Crystal; Space group; Case; observed; Method; Remark; Result
ZrTiO4; Pc; -; ZrTiO4 (alloy, Pbcn): formation enthalpy = -2024 kJ/mol, or -3.497 eV/atom (298 K, oxide-melt solution calorimetry); DFT-PBE; -; E_form -3.24 eV per atom
ordered SnS1.25Se0.75; Cm, #8; -; -; r2SCAN+rVV10; doubtful; hole conductivity effective mass (directional harmonic mean) 0.688 m_0
ordered Mg0.75Cd0.25F2; Pmmm, #47; -; -; SevenNet-l3i5+D3(BJ) (machine-learned potential); -; E_form -3.23 eV per atom
Mn-Ir-Ni-Al compound MnIr2NiAl4; Cmmm, #65; -; -; SevenNet-l3i5 (machine-learned potential); -; E_form -0.72 eV per atom
EuGa2As2; P2/m; -; -; PBE+U; -; net spin moment 1.40 μB/atom
neodymium iron silicide (NdFeSi); P4/nmm, #129; under biaxial strain of -1.5% in the (001) plane; unstrained NdFeSi (PbFCl type, P4/nmm): saturation moment per atom = 0.467 μB; DFT-PBE; -; net spin moment 1.10 μB/atom
Fe-Co-Pt-Ni compound Fe2Co3PtNi2; Pmmm, #47; -; -; DFT-r2SCAN; -; "density of electronic states g(E) within roughly 0.2 eV on either side of the Fermi level 0.616 states/eV per atom; spin polarization near E_F -54.30 %; maximum local spin moment 3.140 μ_B"
TlI; -; sheet, +6% biaxial strain in its plane; -; PBE0@PBE; -; E_vac − E_CBM 2.10 eV
La3ScO6; R3; -; -; DFT-HSE06; -; theoretical band gap 5.59 eV
face-centered cubic elemental rhodium; -; -; bulk modulus = 276 GPa (fcc); vdW-DF-cx; -; bulk elastic modulus 293 GPa
ordered Ge0.5Si0.5O2; P2_1/c, #14; uniaxially strained by +1% along [100]; -; HSE06@PBE; -; theoretical band gap 4.66 eV
CdSiN2; P-6m2, #187; -; -; DFT (LDA); -; volume per atom 13.5 Å³ per atom